* monoclinic AgF6Ti [C2, monoclinic]: r²SCAN+U volume 15 Å³ per atom [observed: AgF6Ti (P-1): volume 14.10 Å³/atom (diffraction)]
* rhombohedral BaLi4P2 [R-3m, rhombohedral]: DFT-r2SCAN volume 19 Å³ per atom
* V2OSe2 [I4/mmm]: DFT-PBE volume 21 Å³ per atom
* tetragonal O5TeTl4 [P41, tetragonal]: r²SCAN+rVV10 volume 18 Å³ per atom